First-principles data

Q: What does DFT-PBEsol give for rhombohedral MoN<sub>4</sub>Ti<sub>2</sub>Zr (space group R3m) (+3.6% biaxial strain in the (10-10) plane)?
A: The a-axis lattice constant is 3.009 angstrom, the cell parameter along the c axis is 31.03 angstrom, the volumetric mass density is 6.727 g/cm³, the mean distance to the closest neighbouring atom is 2.133 angstrom, the distance from nitrogen to the closest atom in its first coordination shell is 2.093 angstrom and the longest N bond length in the first coordination shell is 2.286 angstrom.

Q: What does PBE+U give for tetragonal BaO<sub>3</sub>Ti (space group P4mm) (+1.6% biaxial strain in the (100) plane) (remark: without LO-TO splitting)?
A: The highest phonon wavenumber at q = 0 (without LO–TO splitting) is 466 cm⁻¹.
In the lab, unstrained BaO3Ti (P4mm) shows a highest zone-centre phonon of 515 cm⁻¹ (single crystal, Raman).

Task: estimate the rigid-ion Morse (force field) result for monoclinic O<sub>6</sub>SnTi<sub>2</sub> (space group C2) (-1% biaxial strain in the (001) plane).
Answer: direction-averaged in-plane stress σ<sub>ip</sub> (positive for tension) -0.408 GPa

Q: What does DFT-r2SCAN give for WMo (space group P4/mmm) (remark: doubtful: it includes the strain energy of another functional's geometry)?
A: The E<sub>form</sub> is 0.01 eV atom⁻¹.

Task: estimate the revTPSS result for rhombohedral GaO<sub>6</sub>Sc<sub>3</sub> (space group R3) (remark: doubtful).
Answer: harmonic average of the effective mass of holes over crystal directions 1.218 m₀

Q: What does HSE06@PBE give for orthorhombic HLiS (space group Pmc2<sub>1</sub>)?
A: The calculated direct gap E<sub>g</sub>,dir is 4.553 eV.

Task: estimate the SevenNet-0 (machine-learned potential) result for triclinic AgBiNb<sub>4</sub>O<sub>12</sub> (space group P-1).
Answer: average volume per atom 18.7 Å³ per atom

Task: estimate the RPBE result for RuMnAl2 (space group P4/mmm).
Answer: calculated band-gap energy 0.00 eV

Task: estimate the DFT-PBE result for tetragonal CdCu<sub>2</sub>Te<sub>4</sub>Ti (space group I-42m) (+0.5% uniaxial strain along [110]).
Answer: E(ε) − E(0) 0.084 meV atom⁻¹ and uniaxial stress (tension positive) 0.198 GPa

Q: What does DFT-PBE give for SnMn₃C (space group Pm-3m, No. 221) (+1% equibiaxial strain in (001))?
A: The volumetric mass density is 8.186 g/cm³, the mean distance to the closest neighbouring atom is 2.114 angstrom, the distance from manganese to the closest atom in its first coordination shell is 1.937 angstrom, the longest Mn bond length in the first coordination shell is 1.967 angstrom and the strain component in the direction normal to (001) is -0.552 %.

Task: estimate the GFN1-xTB (tight binding) result for monoclinic ordered W<sub>0.5</sub>Mo<sub>0.5</sub>S<sub>2</sub> (space group C2/m).
Answer: harmonic average of the effective mass of holes over crystal directions 0.804 m₀

Q: What does DFT-PBE give for hexagonal Fe<sub>4</sub>MnTi (space group P-6m2) (remark: doubtful)?
A: The E<sub>form</sub> is -0.11 eV atom⁻¹.